First-principles data

When Co16 Ge7 O32 V1 (space group P-43m, #215) is calculated with hybrid DFT (HSE06), the volume is 10.3 Å³ per atom. When Sn1 Ti5 (space group Cmmm, #65) is calculated with DFT (r2SCAN), the formation energy is -0.21 eV per atom. We ran hybrid DFT (HSE06) on Na2UGeO6 (space group P42/m) and found that its formation energy is -2.49 eV per atom. When Ba1 Sc2 Te4 (space group Pnma, #62) is calculated with r2SCAN+rVV10, the elongation of the equilibrium shape is 1.13, the flatness of the equilibrium shape is 1, the share of the equilibrium shape on its main form of face is 24 %, the mean surface energy of the equilibrium shape is 0.63 J/m², the formation energy of a 5 nm particle is -1.507 eV per atom and the sphericity of the equilibrium shape is 0.948. When Ag1 Ba1 S3 Tb1 (space group C2/m, #12) is calculated with DFT (r2SCAN), the electronic permittivity by r2SCAN is 6.10. We ran DFT (r2SCAN) on the (110) surface of Ca2PtN2 (space group I4/mmm) and found that its work function is 3.28 eV. When LiNd2RuO6 (space group P21/c) is calculated with DFT (r2SCAN) (remark: 4f moments left out), the magnetic moment is 0.00 μB per atom. We ran hybrid DFT (HSE06) on Ba1 Ca1 O6 Ti2 (space group Amm2, #38) and found that its computed least direct gap is 4.05 eV and its computed band gap with spin-orbit coupling is 3.69 eV. When Bi1 Mg5 Pd6 (space group Cmmm, #65) is calculated with DFT (r2SCAN), the shear modulus is 23 GPa and the Young's modulus is 65 GPa. We ran DFT (r2SCAN) on a (10-10)-oriented surface of Ge1 Hf2 (space group P-62m, #189) and found that its work function is 3.92 eV. When Sc3Ir (space group Pnma) is calculated with DFT (r2SCAN), the shear modulus is 32 GPa and the Young's modulus is 86 GPa. We ran r2SCAN+rVV10 on Ba2TiS4 (space group P21/c) (no spin) and found that its density is 3.88 g/cm³ and its cohesive energy is 5.21 eV/atom. When Pb2 S5 (space group P1, #1) is calculated with r2SCAN+rVV10, the volume is 24.4 Å³ per atom. We ran DFT (r2SCAN) on AgGa (space group Pnma) and found that its density is 8.44 g/cm³, its energy above competing phases is 75 meV/atom, its cohesive energy is 2.79 eV/atom and its states at Fermi level is 0.27 per eV per atom. When a single oxygen impurity atom in Hf3 N4 Sc1 (space group Pm-3m, #221) is calculated with DFT (r2SCAN), the heat of solution of O on N's site is -4.69 eV, the heat of solution of O on N's site at saturation is 0.98 eV and the change of volume by one atom of O on N's site is 0.2 Å³. We ran DFT (r2SCAN) on Mn3 Pt1 (space group P-4m2, #115) and found that its shear modulus is 62 GPa and its Young's modulus is 159 GPa. We ran r2SCAN+rVV10 on Al1 Zn3 Zr2 (space group Pmm2, #25) and found that its elongation of the equilibrium shape is 1, its flatness of the equilibrium shape is 1.14, its mean surface energy of the equilibrium shape is 1.931 J/m², its formation energy of a 5 nm particle is -0.175 eV per atom and its sphericity of the equilibrium shape is 0.95. When CsDy(C2O4)(SO4)·H2O (space group P21/c) is calculated with G0W0 with the Bethe-Salpeter equation (from r2SCAN) (remark: 4f levels left out), the computed optical gap by G0W0 and the Bethe-Salpeter equation is 4.29 eV, the energy of the lowest direct exciton by G0W0 and the Bethe-Salpeter equation is 4.30 eV and the computed binding energy of the exciton that the optical gap counts is 3.02 eV. We ran G0W0@r2SCAN on Hg1 S4 Zn3 (space group P-43m, #215) (start: r²SCAN) and found that its least direct gap by G0W0 from r2SCAN is 2.64 eV and its excess of the least direct gap over the band gap by G0W0 from r2SCAN is 0.00 eV. When Bi3ScO6 (space group R-3) is calculated with a fit to the RPA's screening (on r2SCAN's bands), the inverse range of the screening is 1.30 Å⁻¹. We ran DFT (r2SCAN) on the (10-14) surface of Sr2ZnSn3 (space group P63/mmc) and found that its surface energy is 0.66 J/m². When Bi4 Dy5 Te1 (space group I4/m, #87) is calculated with DFT (r2SCAN), the bulk modulus is 62 GPa. We ran DFT (r2SCAN) on Pd2 Te1 (space group Cmc2_1, #36) and found that its shear modulus is 22 GPa and its Young's modulus is 61 GPa. When a (110)-oriented surface of In2 Se4 Te1 (space group I4/m, #87) is calculated with r2SCAN+rVV10, the ionization energy is 5.59 eV. When Al7 La24 O48 V1 (space group Cm, #8) is calculated with hybrid DFT (HSE06), the formation energy is -3.46 eV per atom. When a substitutional Cu impurity at the Sr site in O2 Sb2 Sr5 (space group Ima2, #46) is calculated with the study of a defect (r2SCAN+rVV10, against HSE06's band edges), the defect's formation energy in mid-gap, under the growth that favours it is 1.35 eV and the defect's formation energy in mid-gap on its cheapest site, under the growth that favours it is 1.30 eV. We ran DFT (r2SCAN) on N1 O1 Zr3 (space group C2/m, #12) and found that its density is 6.98 g/cm³, its energy above competing phases is 122 meV/atom, its cohesive energy is 6.81 eV/atom and its states at Fermi level is 0.43 per eV per atom. We ran DFT (r2SCAN) on a neutral Ir-site vacancy in orthorhombic iridium monosilicide (iridium chemical potential at its upper limit) and found that its formation energy is 1.77 eV. When cubic dititanium carbide (face: (1 0 0)) is calculated with DFT (r2SCAN), the surface energy of the lowest termination of (100) is 2.07 J/m² and the work function of the lowest termination of (100) is 3.82 eV. We ran r2SCAN+rVV10 on Ag8 Hf1 In7 Se8 Te8 (space group C2, #5) and found that its bulk modulus is 45 GPa. We ran an optimally tuned hybrid (PBE-based, with a spin-orbit correction) on Cl6 Pb4 S1 (space group Cm, #8) and found that its computed excess of the least direct gap over the band gap, by the optimally tuned hybrid is 0.05 eV. When Ag1 Cu1 Se4 Sn1 Zn1 (space group I-4, #82) is calculated with hybrid DFT (HSE06), the computed least direct gap is 0.97 eV and the computed band gap with spin-orbit coupling is 0.89 eV. As measured, Ag1 Cu1 Se4 Sn1 Zn1 (alloy, I-4) has a band gap of 1.12 eV (film).